First-principles data

## TaMnSe5 (P2_1/m), uniaxial strain ∥ [010]: -0.75%
rVV10 results
remark: not the ground state
lattice constant a: 9.283 Å
lattice constant b: 3.549 Å
lattice constant c: 10.56 Å
density: 6.674 g/cm³
mean distance to the nearest neighbour: 2.545 Å
shortest distance from Se to its first shell of neighbours: 2.492 Å

## Ag13In3 (Amm2), -1% uniaxial strain along [100]
r²SCAN results
lattice constant a: 8.319 Å
lattice constant b: 8.320 Å
lattice constant c: 8.372 Å
density: 10.01 g/cm³
mean distance to the nearest neighbour: 2.900 Å
shortest distance from In to its first shell of neighbours: 2.888 Å

## Bi2O2S (Pnnm)
HSE06 results
lattice constant a: 3.903 Å
lattice constant b: 11.92 Å
lattice constant c: 3.833 Å
density: 8.975 g/cm³
mean distance to the nearest neighbour: 2.360 Å
shortest distance from S to its first shell of neighbours: 2.993 Å
observed: a = 3.874 Å (X-ray diffraction, on the paper's own axes)

## Na5HCl4 (I4/mmm)
GGA-PBEsol results
lattice constant a: 3.913 Å
lattice constant c: 27.31 Å
density: 2.047 g/cm³
mean distance to the nearest neighbour: 2.655 Å

## NaSrLaBr6 (P3)
HSE06 results
lattice constant a: 8.081 Å
lattice constant c: 4.692 Å
density: 4.561 g/cm³
mean distance to the nearest neighbour: 3.089 Å

## Co2Au2GaSb (P-6m2)
GGA-PBEsol results
lattice constant a: 4.259 Å
lattice constant c: 5.699 Å
density: 13.04 g/cm³
mean distance to the nearest neighbour: 2.550 Å

## Pt5PdCo6 (Immm), under biaxial strain of +2.4% in the (001) plane
GGA-PBEsol results
lattice constant a: 3.842 Å
lattice constant b: 7.509 Å
lattice constant c: 10.96 Å
density: 15.07 g/cm³
mean distance to the nearest neighbour: 2.615 Å
shortest distance from Pd to its first shell of neighbours: 2.624 Å

## Ca4FeNi2C5 (C2/m), under biaxial strain of -3% in the (001) plane
GGA-PBEsol results
remark: not the ground state
lattice constant a: 10.65 Å
lattice constant b: 3.622 Å
lattice constant c: 9.965 Å
density: 3.649 g/cm³
mean distance to the nearest neighbour: 1.870 Å
shortest distance from Ca to its first shell of neighbours: 2.498 Å

## Si2GeC3 (Cm), under biaxial strain of -0.8% in the (100) plane
r²SCAN results
lattice constant a: 31.24 Å
lattice constant b: 3.103 Å
lattice constant c: 5.372 Å
density: 4.268 g/cm³
mean distance to the nearest neighbour: 1.890 Å
shortest distance from Ge to its first shell of neighbours: 1.924 Å

## Hf2MnCo3 (R-3m), under biaxial strain of -0.5% in the (0001) plane
GGA-PBEsol results
lattice constant a: 4.853 Å
lattice constant c: 11.55 Å
density: 12.45 g/cm³
mean distance to the nearest neighbour: 2.512 Å
shortest distance from Hf to its first shell of neighbours: 2.775 Å
longest distance from Hf to its first shell of neighbours: 2.955 Å

## Y2Hg2In (P4/mbm)
r²SCAN results
lattice constant a: 7.916 Å
lattice constant c: 4.062 Å
density: 9.054 g/cm³
mean distance to the nearest neighbour: 2.991 Å
shortest distance from In to its first shell of neighbours: 3.104 Å
longest distance from In to its first shell of neighbours: 3.104 Å

## TaW3S7Te (P3m1)
r2SCAN+D3(BJ) results
lattice constant a: 3.249 Å
lattice constant c: 25.12 Å
density: 7.843 g/cm³
mean distance to the nearest neighbour: 2.449 Å
shortest distance from S to its first shell of neighbours: 2.402 Å
longest distance from S to its first shell of neighbours: 2.451 Å

## NaLaIn2I6 (R3), uniaxial strain ∥ [0001]: -1.5%
HSE06 results
lattice constant a: 8.586 Å
lattice constant c: 21.65 Å
density: 4.156 g/cm³
mean distance to the nearest neighbour: 3.235 Å
shortest distance from Na to its first shell of neighbours: 3.219 Å
longest distance from Na to its first shell of neighbours: 3.317 Å

## MnB4 (Immm), under biaxial strain of +1% in the (001) plane
GGA-PBEsol results
lattice constant a: 2.964 Å
lattice constant b: 4.638 Å
lattice constant c: 5.343 Å
density: 4.439 g/cm³
mean distance to the nearest neighbour: 1.775 Å
shortest distance from Mn to its first shell of neighbours: 2.048 Å
observed: unstrained MnB4 (monoclinic): density 4.45 g/cm³ (theoretical density)

## PdNi3Au3In3 (P3m1)
r²SCAN results
lattice constant a: 4.324 Å
lattice constant c: 10.66 Å
density: 11.71 g/cm³
mean distance to the nearest neighbour: 2.584 Å

## TiCoGe (P-62m), under 10 GPa
r²SCAN results
lattice constant a: 6.065 Å
lattice constant c: 3.636 Å
density: 7.717 g/cm³
mean distance to the nearest neighbour: 2.414 Å
shortest distance from Co to its first shell of neighbours: 2.340 Å
longest distance from Co to its first shell of neighbours: 2.904 Å
observed: TiCoGe (Fe2P type, hexagonal, P-62m) at ambient pressure: a = 6.222, c = 3.727 Å (X-ray diffraction)

## CS2 (R-3c), at 1 GPa
HSE06+D3 results
lattice constant a: 11.83 Å
lattice constant c: 15.07 Å
density: 1.660 g/cm³
mean distance to the nearest neighbour: 1.540 Å
mean distance from the S site to its first shell of neighbours: 1.540 Å
observed: CS2 (Cmce) at ambient pressure: density 1.554 g/cm³

## Si2CSn (Ama2)
r²SCAN results
lattice constant a: 3.190 Å
lattice constant b: 11.07 Å
lattice constant c: 7.794 Å
density: 4.510 g/cm³
mean distance to the nearest neighbour: 1.990 Å

## SrNiCoSn2 (P4/nmm), under biaxial strain of +1% in the (001) plane
r²SCAN results
lattice constant a: 4.573 Å
lattice constant c: 9.937 Å
density: 7.076 g/cm³
mean distance to the nearest neighbour: 2.710 Å
shortest distance from Ni to its first shell of neighbours: 2.579 Å
longest distance from Ni to its first shell of neighbours: 2.579 Å

## Mn2Fe3Ni5 (P4/mmm)
GGA-PBEsol results
lattice constant a: 2.447 Å
lattice constant c: 17.78 Å
density: 8.902 g/cm³
mean distance to the nearest neighbour: 2.447 Å

## Sr3MgV2O9 (P-3m1)
PBE+U results
lattice constant a: 5.536 Å
lattice constant c: 6.808 Å

## Sr2Pb4O4BrCl3 (P1)
r2SCAN+rVV10 results
lattice constant a: 6.947 Å
lattice constant b: 7.014 Å
lattice constant c: 7.809 Å
density: 6.132 g/cm³
mean distance to the nearest neighbour: 2.477 Å
shortest distance from Cl to its first shell of neighbours: 2.867 Å

## SeBr3 (Cm), under 3 GPa
HSE06+D3 results
lattice constant a: 6.377 Å
lattice constant b: 10.85 Å
lattice constant c: 6.726 Å
density: 4.835 g/cm³
mean distance to the nearest neighbour: 2.445 Å
shortest distance from Br to its first shell of neighbours: 2.361 Å

## Mg5ZnSe3Te3 (P3m1), under biaxial strain of +1.5% in the (11-20) plane
HSE06 results
lattice constant a: 4.389 Å
lattice constant c: 21.59 Å
density: 3.772 g/cm³
mean distance to the nearest neighbour: 2.617 Å
shortest distance from Zn to its first shell of neighbours: 2.491 Å
longest distance from Zn to its first shell of neighbours: 2.694 Å

## BaCo2Ge (P6_3/mmc), under 6 GPa
GGA-PBEsol results
lattice constant a: 4.042 Å
lattice constant c: 10.55 Å
density: 7.291 g/cm³
mean distance to the nearest neighbour: 2.476 Å
shortest distance from Co to its first shell of neighbours: 2.345 Å
longest distance from Co to its first shell of neighbours: 2.379 Å

## Ag3AlF8 (C222), +2% uniaxial strain along [100]
r²SCAN results
lattice constant a: 5.675 Å
lattice constant b: 10.51 Å
lattice constant c: 6.241 Å
density: 4.484 g/cm³
mean distance to the nearest neighbour: 1.949 Å
shortest distance from F to its first shell of neighbours: 1.790 Å

## Sc2MnTiO6 (R3)
r²SCAN results
lattice constant a: 5.261 Å
lattice constant c: 14.14 Å
density: 4.242 g/cm³
mean distance to the nearest neighbour: 1.999 Å

## Zr2VN3 (Immm), uniaxial strain ∥ [100]: -0.5%
GGA-PBEsol results
lattice constant a: 3.112 Å
lattice constant b: 4.466 Å
lattice constant c: 9.359 Å
density: 7.030 g/cm³
mean distance to the nearest neighbour: 2.171 Å
shortest distance from Zr to its first shell of neighbours: 2.187 Å

## Ni2Cu (P2/m)
GGA-PBEsol results
lattice constant a: 4.289 Å
lattice constant b: 2.464 Å
lattice constant c: 6.051 Å
density: 9.398 g/cm³
mean distance to the nearest neighbour: 2.446 Å
β of the conventional cell: 90.24 °

## Fe2GaSi (P4/mmm)
GGA-PBEsol results
lattice constant a: 2.771 Å
lattice constant c: 5.666 Å
density: 7.997 g/cm³
mean distance to the nearest neighbour: 2.392 Å

## Ru9Ni (P-6m2)
r²SCAN results
lattice constant a: 2.700 Å
lattice constant c: 21.08 Å
density: 12.08 g/cm³
mean distance to the nearest neighbour: 2.612 Å
shortest distance from Ni to its first shell of neighbours: 2.561 Å
longest distance from Ni to its first shell of neighbours: 2.700 Å

## SrCa3S4 (Cmmm)
HSE06 results
lattice constant a: 8.191 Å
lattice constant b: 11.58 Å
lattice constant c: 4.094 Å
density: 2.874 g/cm³
mean distance to the nearest neighbour: 2.870 Å